Calculated properties

According to DFT (PBEsol), the (100) surface of AuIn4 in C2/m (6.0 Å film) has a mean distance to the nearest neighbour of 2.841 Å, a distance between the film's outermost nuclei of 4.688 Å and a shortest distance between two atoms of 2.719 Å.
At the PBE+D3(BJ) level, the orthorhombic CdSb (001) surface in Pbca, orthorhombic (13.1 Å thick layer) shows a theoretical band gap of 0.44 eV. When bulk CdSb (orthorhombic, Pbca) is measured, the band gap is 0.48 eV.
At the DFT (LDA) level, the trigonal Pt2Ni (0001) surface in P-3m1, trigonal (12.9 Å thick layer) (remark: doubtful: it includes the strain energy of another functional's geometry) shows a surface energy of 1.61 J/m².
At the DFT (PBE) level, tetragonal Ba2MoWO8 in I-4, tetragonal shows a highest zone-centre vibration of the computed cell of 904.4 cm⁻¹ and an energy of mixing from BaWO4 and BaMoO4 in the I41/a structure of 0.136 meV/atom.
According to DFT (LDA), the N_{O} defect (site 3 of 4) in monoclinic HfSn3O8 in P2/m, monoclinic (12.5% N doping) has a net spin moment of the cell of 1 μB and a largest spin moment on one atom of 0.573 μB.
According to rigid-ion Morse (force field), tetragonal SiO2 in I-4, tetragonal (remark: doubtful) has a volume of 16.0 Å³ per atom. Experimentally, SiO2 (P3121) has a volume of 12.58 Å³/atom (diffraction).
At the DFT (PBEsol) level, the (110) surface of InN in F-43m (10.6 Å film) shows a surface energy of 1.47 J/m².
According to DFT (PBEsol), hexagonal PbGe3 in P6_3mc, hexagonal (remark: doubtful) has a density of states within about 0.4 eV of the Fermi level of 0.182 states/eV per atom.
At the SevenNet-0 (machine-learned potential) level, GeSc2Se2Te2 in Imm2 shows a formation energy of -1.00 eV per atom.
According to DFT (PBEsol), monoclinic Cd2HgZn2Se3S2 in Cm, monoclinic has a volume of 25.0 Å³ per atom.
According to DFT (PBEsol), a (10-10) film of ScCuSi (about 11 Å thick (on the ordered crystal's own axes)) has a density of states within about 0.2 eV of the Fermi level of 0.318 states/eV per atom.
At the CHGNet 0.3.0 (machine-learned potential) level, orthorhombic InGaN2 in Pmn2_1, orthorhombic shows a volume of 13.7 Å³ per atom.
At the DFT (PBEsol) level, a (100) film of BaMgGe (about 12 Å thick, with Ca for the outermost Mg) shows a theoretical band gap of 0.00 eV.
At the DFT (PBEsol) level, Si substituting for Ge in Mn3Ge in Pm-3m (25% Si) shows a density of states within about 0.4 eV of the Fermi level of 1.081 states/eV per atom, a spin polarisation near the Fermi level of 48.18 %, a net spin moment of the cell of 19.91 μB and a largest spin moment on one atom of 1.659 μB.
At the DFT (PBEsol) level, the NiAs-type CrTe (10-10) surface (7.1 Å thick layer) shows a work function of 4.51 eV.
According to DFT (PBEsol), a (110) film of CaTe (about 9 Å thick, with Mg for the outermost Ca) has an ionization energy of 5.09 eV.
According to RPBE, the neutral Te_{Cu} defect in chalcopyrite CuGaTe2 (vs. pure elements, 32 atoms/cell) (remark: doubtful: it includes the strain energy of another functional's geometry) has a formation energy of 2.47 eV.
According to PET-OMat-S (machine-learned potential), the B8 AlAs (11-20) surface (9.4 Å thick layer) has a surface energy of 0.59 J/m².
At the DFT (PBEsol) level, the (110) surface of AlN in Fm-3m (7.2 Å film) shows a mean distance to the nearest neighbour of 1.957 Å, a distance between the film's outermost nuclei of 5.639 Å and a shortest distance between two atoms of 1.936 Å.
According to HSE06@PBE, the monoclinic HfZrO4 (010) surface in Pc, monoclinic (15.2 Å thick layer) has a theoretical band gap of 5.18 eV.
According to PBE+D3(BJ), a neutral Al vacancy (site 2 of 3) in InAl3O6 in R3 (40-atom cell, from the pure elements) (remark: doubtful: it includes the strain energy of another functional's geometry) has a formation energy of 12.36 eV.
According to DFT (PBE), ZrRuV in P-62m has a formation energy of -0.17 eV per atom.
At the DFT (PBEsol) level, trigonal Sn5SiGe6 in P31m, trigonal shows a volume of 27.1 Å³ per atom.
According to DFT (PBEsol), the neutral V_{Li} defect (site 3 of 8) in rhombohedral Li16TaNbP8O in R3, rhombohedral (vs. pure elements, 27 atoms/cell) has a formation energy of 2.20 eV.